Computed values

r2SCAN, Reuss's bound at 300 K predicts that TiAlSbO6 (No. 102) has a Reuss bulk modulus KR at 300 K (r2SCAN) of 214.6 GPa. r2SCAN, Reuss's bound at 300 K predicts that CoAs (No. 62) has a Reuss bulk modulus KR at 300 K (r2SCAN) of 150.4 GPa. Experimentally, it has a bulk modulus of 123 GPa (MnP-type orthorhombic, high-pressure diffraction). r2SCAN, Reuss's bound at 300 K predicts that SnPbZn12Nd4Ge4 (No. 25) has a Reuss bulk modulus KR at 300 K (r2SCAN) of 73.0 GPa. r2SCAN, Reuss's bound at 300 K gives CoMn3TaSc (No. 198) a Reuss bulk modulus KR at 300 K (r2SCAN) of 103.2 GPa. r2SCAN, Reuss's bound at 300 K gives RbSrBi (Pnma) a Reuss bulk modulus KR at 300 K (r2SCAN) of 17.7 GPa. r2SCAN, Reuss's bound at 300 K predicts that hexagonal delafossite ScCuO2 has a Reuss bulk modulus KR at 300 K (r2SCAN) of 139.4 GPa. r2SCAN, Reuss's bound at 300 K gives Mg2BaSi2O7 (No. 63) a Reuss bulk modulus KR at 300 K (r2SCAN) of 77.5 GPa. r2SCAN, Reuss's bound at 300 K predicts that La2O4 (No. 12) has a Reuss bulk modulus KR at 300 K (r2SCAN) of 121.8 GPa. r2SCAN, Reuss's bound at 300 K gives VZrCr2O6 (No. 146) a Reuss bulk modulus KR at 300 K (r2SCAN) of 200.7 GPa. r2SCAN, Reuss's bound at 300 K gives Sr4Dy2NiAl2O11 (C2/m) a Reuss bulk modulus KR at 300 K (r2SCAN) of 136.3 GPa. r2SCAN, Reuss's bound at 300 K predicts that MnCrV2Si (No. 160) has a Reuss bulk modulus KR at 300 K (r2SCAN) of 142.7 GPa. r2SCAN, Reuss's bound at 300 K gives CsCl-type MgDy a Reuss bulk modulus KR at 300 K (r2SCAN) of 42.1 GPa. r2SCAN, Reuss's bound at 300 K predicts that Pt3CaO6 (No. 71) has a Reuss bulk modulus KR at 300 K (r2SCAN) of 191.5 GPa. r2SCAN, Reuss's bound at 300 K gives Sc6Fe16Ga7Ge (Fm-3m) a Reuss bulk modulus KR at 300 K (r2SCAN) of 107.5 GPa. r2SCAN, Reuss's bound at 300 K gives CdMg4S5 (No. 87) a Reuss bulk modulus KR at 300 K (r2SCAN) of 75.7 GPa. r2SCAN, Reuss's bound at 300 K gives CoYC2 (No. 38) a Reuss bulk modulus KR at 300 K (r2SCAN) of 162.0 GPa.